DFT results

According to PBEsol, fct CoPt has a net spin moment of 1.10 μB/atom. When it is measured, the net moment is 1.2 μB/atom. According to PBEsol, C on the N site in N1 Zr2 (P4<sub>2</sub>/mnm) (1 in 8) has a lattice parameter a of 5.379 Å, a unit cell dimension c of 3.288 Å, a ⟨d<sub>NN</sub>⟩ (dopant site, 6-fold coordination) of 2.278 Å and an atomic volume change ΔΩ/Ω<sub>0</sub> of 0.732 %.